Calculated properties

compound, symmetry, functional, result, measured
SrCa2MoO6, P-1, r2SCANh, formation energy -2.88 eV per atom, -
monoclinic Ni2ScLaC4, C2/m, r2SCAN, magnetic moment 0.00 μB per atom, -
triclinic SiBO3Cl, P-1, r2SCAN, formation energy -2.46 eV per atom, -
tetragonal RuCoFeGe, P4/nmm, r2SCAN, formation energy -0.22 eV per atom, -
monoclinic TaTi2C2, Cm, r2SCAN, calculated band gap 0.00 eV, -
CsHg2GaF6, I-4, HSE06, calculated band gap 4.36 eV, -
SrNi2F6, I-42m, r2SCAN+U, density 4.37 g/cm³; energy above competing phases 57 meV/atom, -
rhombohedral Ta2Sn3Hf2O12, R3m, r2SCAN+rVV10, formation energy -2.71 eV per atom, -
K3SiF7, P4/mbm, r2SCAN, volume 14.6 Å³ per atom, -
monoclinic TiScRbO4, P2_1/m, r2SCAN+rVV10, density 3.76 g/cm³; cohesive energy 6.30 eV/atom, -
orthorhombic lead bismuth oxybromide (PbBiO2Br), Cmcm, vdW-DF3-opt2, density 8.49 g/cm³; energy above competing phases -64 meV/atom, -
orthorhombic Zn3Tl2Se4, C222, HSE06, calculated least direct gap 1.98 eV, -
tetragonal Ni12Si5, I4/m, r2SCAN, volume 11.0 Å³ per atom, -
orthorhombic FePb2SbO6, Amm2, r2SCAN+U, volume 13.0 Å³ per atom, -
orthorhombic AgK2Sb, Cmcm, r2SCAN+rVV10, energy given off on taking up O2 6.25 eV per molecule; mass that the first step takes up as O2 5.2 %, -
monoclinic NbTeI2, C2/m, "the learned potential PET-MAD, at its own relaxed structure and not DFT's", "volume, as a learned potential alone relaxes it 33.97 Å³ per atom; formation energy, as a learned potential alone relaxes it -0.532 eV per atom; energy above rivals, as a learned potential alone relaxes it 71 meV per atom", -
cubic Be2Li, Fd-3m, r2SCAN, magnetic moment 0.00 μB per atom, -
NiAs-type vanadium phosphide, -, PBE, volume 13.3 Å³ per atom, volume = 13.62 Å³/atom (diffraction)
orthorhombic ditellurium chloride (Te2Cl), Pnma, HSEsol, volume 30.9 Å³ per atom, -
pyrochlore lutetium pyrogermanate, Fd-3m, DD-r2SCANH with spin-orbit coupling, calculated band gap 6.47 eV, -
NaCrSe, P4/nmm, HSE06, calculated band gap 0.25 eV, -
orthorhombic InAg3Tl2Te4, Pmn2_1, r2SCAN+rVV10, volume 29.5 Å³ per atom, -
orthorhombic indium monoselenide (InSe), Pnnm, r2SCAN, density 5.80 g/cm³; energy above competing phases 36 meV/atom; cohesive energy 3.11 eV/atom, InSe (phase not stated): density = 5.55 g/cm³
Sr2SiSe4, Ama2, HSEsol, magnetic moment 0.00 μB per atom, -